Calculated properties

r2SCAN+rVV10 run on PbGa2PaBr8 (P2/m, #10) finished: site moments (Pa) = 0.97 μB
r2SCAN+rVV10 run on Cu2NbSe4 (P-42m) finished: site moments (Cu) = 0.10 μB, site moments (Se) = 0.07 μB
r2SCAN meta-GGA run on Cu2Sb-type MnAlGe (P4/nmm) finished: site moments (Mn) = 2.56 μB, site moments (Al) = -0.06 μB, site moments (Ge) = -0.09 μB; vs experiment: ordered moment 1.4 μB (powder, for Mn, neutron diffraction)
r2SCAN+rVV10 run on Sr6NiIr (C2/m, #12) finished: site moments (Ni) = 0.11 μB
r2SCAN+U run on Bi2FeO6 (P42/mnm) finished: site moments (Fe) = 3.97 μB
r2SCAN+rVV10 run on CuRe2O8 (P-1) finished: site moments (Cu) = 0.71 μB
r2SCAN+rVV10 run on BaSrPtAl (R3m, #160) finished: site moments (Ba) = 0.06 μB, site moments (Sr) = 0.04 μB, site moments (Pt) = 0.05 μB
r2SCAN+U+rVV10 run on Mn3PdO8 (R-3m, #166) finished: site moments (Mn) = 2.72 μB
r2SCAN meta-GGA run on Ca2FeRhO6 (P-1, #2) finished: site moments (Rh) = 0.75 μB
r2SCAN+U run on CaCu3Co4O12 (Im-3) finished: site moments (Co) = 0.03 μB
r2SCAN+rVV10 run on BiCrS3 (P21/m) finished: site moments (Cr) = 2.83 μB
r2SCAN meta-GGA run on Sr2MnReO6 (P21/c) finished: site moments (Mn) = 3.87 μB, site moments (Re) = -0.40 μB
r2SCAN+U run on NiIr2F9 (P321, #150) finished: site moments (Ni) = 1.75 μB, site moments (Ir) = -0.25 μB
r2SCAN+rVV10 run on 3R-niobium diselenide (R3m, #160) finished: site moments (Nb) = 0.54 μB
r2SCAN meta-GGA run on VPt3 (Pm-3m) finished: site moments (V) = 1.69 μB, site moments (Pt) = -0.14 μB; vs experiment: VPt3 (phase not stated): ordered moment 1 μB (for V, 1.7 K, atomically ordered)
r2SCAN+U run on BaFeTeO6 (P312, #149) finished: site moments (Fe) = 3.41 μB